In₂AlGa₅As₈ [Cm, no. 8]
functional: DFT (r2SCAN)
volume: 24.2 Å3/atom

Li₂CdCl₄ [Fd3̄m, no. 227]
functional: SevenNet-l3i5 (machine-learned potential)
volume: 22.5 Å3/atom

ZnSiO₃ (zinc metasilicate) [R32, no. 155]
functional: rigid-ion Morse (force field)
volume: 9.0 Å3/atom
lab value: ZnSiO3 (C2/c): volume = 11.05 Å³/atom (diffraction)

Cd₂PCl [P3m1, no. 156]
functional: DFT (PBE)
volume: 29.2 Å3/atom